When Li3VO4 [I-42m, #121] is calculated with PBEsol, the static dielectric constant is 7. In the lab, Li3VO4 (Pmn21) shows a static permittivity of 6.65 (powder, microwave dielectric measurement).
We ran PBEsol on LaLuNb2O8 [Cm, #8] (under biaxial strain of -1% in the (001) plane) and found that its static dielectric constant is 41.
When K3ClBr2 [P-3m1, #164] (external pressure of 0.5 GPa) is calculated with r2SCAN, the static dielectric constant is 5.
We ran r2SCAN on ordered BeCdSe0.5Te1.5 [Amm2, #38] and found that its static dielectric constant is 10.